DFT results

crystal, symmetry, method, V/N [Å³ per atom], lab value
ScMg6Zr, P4/mmm, r²SCAN, 22.5, -
C14H10Hg2S2, P-1, r²SCAN+rVV10, 11.9, -
Ni6Cu5In, P2/m, r²SCAN, 11.6, -
ZrTi3Nb, C2/m, r²SCAN, 18.7, -
Sr2PtAgZn6, C2/m, r²SCAN, 21.3, -
Ca12As6N, R-3, r²SCAN+rVV10, 28.2, -
Rb3V2Cl2F5, I4/mmm, r²SCAN+U, 18.7, -
Sc5Au4In, P4/mmm, r²SCAN, 20.0, -
TiCr2B2, I4/mmm, r²SCAN, 9.9, -
Sc3Ti4, P6_3/m, r²SCAN, 20.4, -
Mg2NbPd3Sb3, Cc, r²SCAN, 20.6, -
LaRhSn3, P2/m, r²SCAN, 25.7, -
TiFeAs, Pnma, r²SCAN, 14.1, -
BaMgO2, P4/nmm, r²SCAN, 15.1, -
BiSc6Te5, C2/m, r²SCAN+rVV10, 25.4, -
V2CoSi, Ama2, r²SCAN, 11.9, -
ThRu2, Fd-3m, r²SCAN, 18.6, volume 18.67 Å³/atom (diffraction)
Ho7Co4InGe12, P4/m, r²SCAN, 18.3, "volume 18.57 Å³/atom (293 K, diffraction)"
Zr9Zn4O3, P6_3/mmc, r²SCAN, 16.5, -
Ba2ZnIn, P4/mmm, r²SCAN, 36.9, -
Sc2MgBi, P4/mmm, r²SCAN, 23.8, -
LiAuGa2S4, I-4, r²SCAN, 20.5, -
Rb4IO6, R-3c, r²SCAN, 20.3, -
Ba6Zn2Ga, Immm, r²SCAN, 43.5, -